Calculated properties

Ti2CoCu (P4/mmm) by DFT-PBE → density of states within about 0.2 eV of the Fermi level 1.214 states/eV per atom, mean Fermi velocity 2.346 10⁵ m/s, spin polarisation near the Fermi level 6.24 %
YCI, ultrathin sheet by rSCAN → calculated band gap 0.0 eV
RuAl (No. 123), lattice fixed to that of RuNi by DFT-PBEsol (remark: without LO-TO splitting) → top optical phonon 407 cm-1
MgH4ZnO4 (No. 10), (100) in-plane biaxial strain of +2.4%, no out-of-plane cell relaxation by PBE+D3(BJ) → energy relative to the unstrained cell 5.063 meV/atom, mean in-plane stress, positive in tension 4.634 GPa
CaH12O6Br2 (No. 150), under uniaxial strain of -1% in the [0001] direction by DFT-PBEsol → volume 10 Å³/atom; vs experiment: unstrained CaH12O6Br2 (P321): volume 11.04 Å³/atom (diffraction)
InMnO2 (No. 33) by PBE+U → largest spin moment on one atom 4.570 μB
Mn2BiBr (No. 156) by PBE+U → calculated band gap 0.0 eV
ZrNbGe2 (No. 71) by DFT-PBE (remark: doubtful: it includes the strain energy of another functional's geometry) → energy of formation -0.4 eV/atom
Si3GeSn2 (No. 8), under uniaxial strain of -1.5% in the [001] direction by MACE-MPA-0 (machine-learned potential) → volume 25 Å³/atom
TiVO4 (No. 109) by PET-OMat-S (machine-learned potential) → volume 11 Å³/atom
monoclinic Li2ZrO3, (001) in-plane biaxial strain of +3%, no out-of-plane cell relaxation by rigid-ion Morse (force field) → energy relative to the unstrained cell 14.38 meV/atom, mean in-plane stress, positive in tension 6.887 GPa
zinc blende SiGe by DFT (r2SCAN) → volume 21 Å³/atom
Na2LiFeF6 (No. 14) by PBE+U → energy of formation -2.9 eV/atom
Ti3Co2NiSi3 (Amm2), +3% uniaxial strain along [100] by DFT-PBE → density of states within about 0.2 eV of the Fermi level 0.706 states/eV per atom
MnI2, ultrathin sheet by LDA+U → electron affinity 3.6 eV
CoPd (No. 156) by DFT-PBE → lattice constant a 2.691 Å, lattice constant c 12.81 Å, density 10.26 g/cm³, mean distance to the nearest neighbour 2.560 Å, shortest distance from Co to its first shell of neighbours 2.427 Å, longest distance from Co to its first shell of neighbours 2.691 Å